Calculated properties

| crystal | space group | case | measured | method | remark | result |
|---|---|---|---|---|---|---|
| Gd2O3 | P-3m1 | on the lattice of Y2O3 | unstrained Gd2O3 (Ia-3): highest zone-centre phonon = 569 cm⁻¹ (powder, Raman) | PET-OMat-S (machine-learned potential) | without LO-TO splitting | highest zone-center phonon 491 cm-1 |
| yttrium scandate | R-3, No. 148 | - | - | r²SCAN | - | shear modulus (Hill average) 73.17 GPa; Young's modulus (Hill average) 191.3 GPa; elastic constant C11 291.3 GPa; elastic constant C12 145.0 GPa; elastic constant C13 104.8 GPa |
| CuGaSSe | P3m1 | +0.5% biaxial strain in the (11-20) plane | - | PET-OMat-S (machine-learned potential) | - | energy relative to the unstrained cell 0.277 meV/atom; mean in-plane stress, positive in tension 0.437 GPa |
| ordered Sr0.5Ca0.5TiO3 | Cmmm, No. 65 | - | - | GGA-PBE | - | formation energy -3.14 eV/atom |
| Ge2Sn3Si3 | R3m | - | - | GGA-PBEsol | - | density of states at the Fermi level 0.037 states/eV per atom |
| Bi2 Sb4 Se6 Te3 | - | atomically thin sheet | - | DFT-LDA | - | ionization potential 5.79 eV |
| silver indium sulfide | I-42d, No. 122 | at the lattice parameters of AgInSe2 | - | GGA-PBE | - | lowest optical phonon at the zone centre (negative if imaginary) 32.06 cm⁻¹ |
| Mo1 Re1 S2 Se2 | P-6m2, No. 187 | +1% equibiaxial strain in (0001) | - | DFT-LDA | - | density of states within about 0.2 eV of the Fermi level 0.550 states/eV per atom |